Computed values

Mn₃Fe₃Co₂Ni₂ in P4mm, no. 99, (001) plane strained biaxially by -0.75%
functional: MEAM (force field)
average volume per atom: 12 Å³ per atom

CdHg₅SSe₅ in P3m1, no. 156
functional: Stillinger-Weber (force field)
average volume per atom: 28 Å³ per atom

LiY₂RuO₆ in C2/m, no. 12
functional: r2SCAN
average volume per atom: 11 Å³ per atom

Hf₂CAs in P6₃/mmc, no. 194, (0001) plane strained biaxially by -2%
functional: HISS
average volume per atom: 15 Å³ per atom

LiTlTiF₆ in P312, no. 149, (0001) plane strained biaxially by +1.5%
functional: SevenNet-0 (machine-learned potential)
average volume per atom: 17 Å³ per atom

Zr₂Co₂Li in Immm, no. 71, -1% strain applied along the [010] axis
functional: PBEsol
average volume per atom: 15 Å³ per atom

Na₂AlGaS₄ in C2, no. 5
functional: LDA
average volume per atom: 20 Å³ per atom

ScIn₃C₃ in P6₃/mmc, no. 194
functional: HISS
average volume per atom: 15 Å³ per atom

SrPdAuAsSb in P4/nmm, no. 129
functional: r²SCAN+SOC
average volume per atom: 23 Å³ per atom

Mn₃N₂ in I4/mmm, no. 139, -3% strain applied along the [001] axis
functional: PBEsol
remark: not the ground state
average volume per atom: 9 Å³ per atom

RuO₄ in C2/c, no. 15, (001) plane strained biaxially by -1%
functional: HSE06+D3
average volume per atom: 16 Å³ per atom

CuAlTe2 in Pmm2
functional: MACE-MPA-0 (machine-learned potential)
average volume per atom: 28 Å³ per atom

BaPt₂Si in Pmmn, no. 59
functional: PBEsol
average volume per atom: 22 Å³ per atom

V₂Re₇ in P3̄m1, no. 164, (0001) plane strained biaxially by -2.4%
functional: BLYP
average volume per atom: 15 Å³ per atom

Mg₂Y₆N in Fm3̄m, no. 225
functional: PBEsol
average volume per atom: 26 Å³ per atom

MgCu₂SiSe₄ in Pmn2₁, no. 31, -0.5% strain applied along the [010] axis
functional: PBEsol
average volume per atom: 22 Å³ per atom
experiment: unstrained MgCu2SiSe4 (Pmn21): volume = 21.98 Å³/atom (293 K, diffraction)